First-principles data

compound  space group  system  method  result  experiment
Ge1 O8 Si1 Zn4  I-4  -  PBE  E_f -1.76 eV/atom  -
Se  P3121  +0.75% biaxial strain in the (0001) plane  PBE+D3(BJ)  volume per atom 24.5 Å3/atom  unstrained Se (P3221): volume 27.10 Å³/atom (diffraction)
Pb1 S2 Sn1  -  isolated sheet, biaxial in-plane strain ε = +1.5%  PBE  calculated Eg 1.56 eV  -
Hf3 V2  P3m1  -  LDA  DOS near EF (about ±0.2 eV) 1.399 states/eV per atom; DOS spin polarization near EF 7.72 %; maximum site-projected spin moment 0.920 Bohr magnetons  -